tetragonal AgGeMg2Te4 in I-42m, neutral Ge vacancy defect (VGe), 32-atom supercell by OFR2 -> density of states within about 0.4 eV of the Fermi level 0.170 states/eV per atom
monoclinic AsBi2S2(010) in C2/m, film 8.1 angstroms in thickness by hybrid DFT (HSE06) -> ionization energy 5.23 eV
Ti3RuPd4 in P4/mmm, (110) surface, 6.7 Å film by DFT (PBEsol) -> density of states within about 0.2 eV of the Fermi level 0.918 states/eV per atom
stannite Cu2GeTe4Zn, substitutional Na on the Zn site (NaZn), 1 of 4 replaced by DFT (r2SCAN) -> lattice constant a 6.079 Å, lattice constant c 11.99 Å, mean distance from the doped site to its 4 nearest neighbours 2.877 Å, change in volume per atom 1.757 %
orthorhombic N5Ti3Zr2(010) in Immm, film 8.8 angstroms in thickness by SG4 (remark: doubtful: it includes the strain energy of another functional's geometry) -> surface energy 1.55 J/m²
Rb2CrF5 in P4/mmm, neutral F interstitial, 32-atom cell, from the pure elements by DFT (r2SCAN) -> formation energy -0.82 eV
trigonal As in P-3m1 by r²SCAN+D3(BJ) -> lattice constant a 3.582 Å, lattice constant c 4.509 Å; vs experimental value: As (P-3m1): a = 3.61 Å (film, 1 layer, low-energy electron diffraction)
CdHg4S2Se3 in I-4m2 by DFT (PBEsol) -> formation energy -0.27 eV per atom
In2Al3P2As3 in C2 by PET-OMAD-S (machine-learned potential) -> shear modulus (Hill average) 33.15 GPa, Young's modulus (Hill average) 85.38 GPa, Poisson's ratio (Hill average) 0.288, Vickers hardness (empirical estimate) 5.006 GPa, longitudinal speed of sound in a polycrystal 5.156 km/s, transverse speed of sound in a polycrystal 2.814 km/s
stannite Cu2HgGeS4 in I-42m, (100) surface, 5.5 Å film by hybrid DFT (HSE06) -> electron affinity 4.60 eV
trigonal SSe3TaW in P3m1, substitutional Bi on the W site (BiW) (next to 6 Se), 1 of 6 replaced by optB88-vdW -> density of states within about 0.4 eV of the Fermi level 0.453 states/eV per atom
monoclinic In2Te5 in C2/m by r²SCAN+D3(BJ)-ATM -> volume 35.1 Å³ per atom; vs experimental value: In2Te5 (C2/c): volume = 35.19 Å³/atom (diffraction)